Computed values

Calculations on Au₅Ge₃F (P6̄2m) with r2SCAN meta-GGA yield a net spin moment of 0.00 μB per atom.
With r2SCAN meta-GGA, we obtain for Sc₄ZrN₂ (C2/m) (remark: the magnetic order is undecided) a net spin moment of 0.00 μB per atom.
Calculations on Co₂B₆O₉ClF₂(NO₃) (R3) with r²SCAN+U+rVV10 (remark: the magnetic order is undecided) yield a net spin moment of 0.25 μB per atom.
Calculations on V₂CoRuAs₂ (P2₁/m) with r2SCAN meta-GGA yield a net spin moment of 0.00 μB per atom.
With HSE06+D3, we obtain for Cr₂SnTe₅ (P2₁/m) (remark: the magnetic order is undecided) a net spin moment of 0.03 μB per atom.
Calculations on Tb3FeNi2C3 (Cccm) with r2SCAN meta-GGA (remark: 4f moments left out) yield a net spin moment of 0.00 μB per atom.
With r2SCAN meta-GGA, we obtain for Ti₉Co₈Sn₃C₆ (P4/mmm) (remark: the magnetic order is undecided) a net spin moment of 0.00 μB per atom.
As measured, Co2FeGa (Fm-3m) has a saturation moment per atom of 1.26 μB. Calculations on Co2FeGa (Fm-3m) with r2SCAN meta-GGA yield a net spin moment of 1.29 μB per atom.
Calculations on SnVO3F (Pmn21) with r²SCAN+rVV10 (remark: the magnetic order is undecided) yield a net spin moment of 0.33 μB per atom.
With r²SCAN+rVV10, we obtain for Sn₂Nb₂O₅ (Immm) a net spin moment of 0.00 μB per atom.
Calculations on Be₂₃Si₅N₂₂ (Pm) with r2SCAN meta-GGA yield a net spin moment of 0.00 μB per atom.
Calculations on Mn₇C (I4/mmm) with r2SCAN meta-GGA (remark: the magnetic order is undecided) yield a net spin moment of 0.43 μB per atom.
With r2SCAN meta-GGA, we obtain for ErMo₃ (Pmc2₁) (remark: 4f moments left out) a net spin moment of 0.02 μB per atom.
Calculations on MgMn₅Ti(PO₄)₆ (P1) with r²SCAN+U (remark: the magnetic order is undecided) yield a net spin moment of 0.35 μB per atom.
Calculations on PdTe4 (P2/m) with r²SCAN+rVV10 yield a net spin moment of 0.00 μB per atom.
Calculations on Ni₂InRuO₆ (R3) with r²SCAN+U yield a net spin moment of 0.10 μB per atom.
With r²SCAN+rVV10, we obtain for LaTa₂NbN₆ (P1̄) a net spin moment of 0.00 μB per atom.
With r²SCAN+rVV10, we obtain for SnMo₃SiN₅ (P3̄1m) a net spin moment of 0.00 μB per atom.
With r²SCAN+rVV10, we obtain for Sn3NbTe5 (P3) (remark: the magnetic order is undecided) a net spin moment of 0.05 μB per atom.
Calculations on Sc₂GaN₃ (P6₃/mmc) with r2SCAN meta-GGA yield a net spin moment of 0.00 μB per atom.
Calculations on CrSnF₇ (P2₁/c) with r²SCAN+U+rVV10 (remark: the magnetic order is undecided) yield a net spin moment of 0.33 μB per atom.
Calculations on LaYGa₂O₆ (Fddd) with r2SCAN meta-GGA yield a net spin moment of 0.00 μB per atom.
Calculations on YCoAl4 (Cmcm) with r2SCAN meta-GGA yield a net spin moment of 0.00 μB per atom.
With r2SCAN meta-GGA, we obtain for LiV₄TlC₄₂S₈ (P3) a net spin moment of 0.00 μB per atom.